Calculated properties

Co3NiGeSi3 [R3] / MACE-MPA-0 (machine-learned potential) / ΔH_f: -0.5 eV per atom
FeCoMn2 [Fm-3m] / PET-OMat-S (machine-learned potential) / ΔH_f: 0.0 eV per atom
GeSi7C8 [Pm] / r2SCAN meta-GGA (remark: doubtful) / electron effective mass: 0.32 m₀
Fe4MnSi3 [Amm2] / GGA-PBE / net magnetization: 1.1 μ_B/atom; vs measured: Fe4MnSi3 (alloy, P63/mcm): saturation moment per atom 0.9523 μB (20 K, vibrating-sample magnetometry)
ZnSnBr6, 2D sheet / HSE06 hybrid DFT / VBM depth below vacuum: 7.9 eV
SrRuO3 [I4/mcm] / DFT-LDA / net magnetization: 0.3 μ_B/atom; vs measured: SrRuO3 (orthorhombic perovskite, Pnma): saturation moment per atom 0.32 μB (single crystal, magnetization)
Sc3GaAl2N6 [Cm] / GW (G0W0 from PBEsol) / calculated lowest direct band-gap energy E_dir: 4.161 eV
Bi2PCl2I, 2D sheet / HSE06 hybrid DFT / calculated lowest direct band-gap energy E_dir: 1.941 eV
ScAlB2N4 [P3m1], constrained to the GaAlB2N4 lattice / HSEsol / calculated lowest direct band-gap energy E_dir: 3.039 eV
IrRu3Si4 [Pm] / GGA-PBE / ρ: 9.182 g/cm^3 / ⟨d_NN⟩: 2.446 Å / lattice parameter a: 5.768 Å / lattice parameter b: 2.979 Å / lattice parameter c: 6.396 Å / interaxial angle β in the conventional cell: 90.27 degrees
wurtzite GaN [P63mc], +3% biaxial strain in the (0001) plane, other dimensions held / GW (G0W0 from PBE) / calculated energy gap: 2.2 eV; vs measured: unstrained GaN (P63mc): band gap 3.44 eV (direct)
InAlN2 [Cm], +2.4% uniaxial strain parallel to [010] / r2SCAN meta-GGA / mean atomic volume: 13 Å3/atom
LuCN [C2/m] / r2SCAN meta-GGA / ΔH_f: -0.7 eV per atom
germanium(IV) nitride [P31c] / HSE06@PBE / calculated lowest direct band-gap energy E_dir: 3.732 eV
magnesium chromite [I41/amd] / DFT-LDA / electron effective mass: 0.86 m₀
Sr3PCl3 [Pm-3m] / PET-OMat-S (machine-learned potential) / modulus of rigidity (Hill average): 22.12 GPa / E_Hill: 54.58 GPa / single-crystal elastic constant C11: 81.46 GPa / single-crystal elastic constant C12: 10.50 GPa / single-crystal elastic constant C44: 15.97 GPa / Poisson's ratio (Voigt–Reuss–Hill average): 0.234